Calculated properties

At the DFT-HSE06 level, Ca$_{2}$Mg$_{2}$As$_{2}$O (I4/mmm) shows a theoretical E$_{gap}$ of 1.7 eV.
According to DFT-r2SCAN, HfIrCu (Cmcm) has a mass density of 14.97 g/cm^3, an E$_{compound}$ − E$_{competing}$ phases of 27 meV atom⁻¹, a cohesion energy of 6.47 eV atom⁻¹ and a DOS(E$_{F}$) of 0.58 per eV per atom.
At the DD-r2SCANH level, olivine-type Mg$_{2}$SiS$_{4}$ shows a minimum direct energy gap less the fundamental gap with the dielectric-dependent hybrid DD-r²SCANH of 0.00 eV.
According to DFT-HSE06, Ta$_{3}$O$_{8}$ (Pmc2$_{1}$) has a mean atomic volume of 13 A^3/atom. Experimentally, Ta3O8 (Pmma) has a volume of 13.02 Å³/atom (diffraction).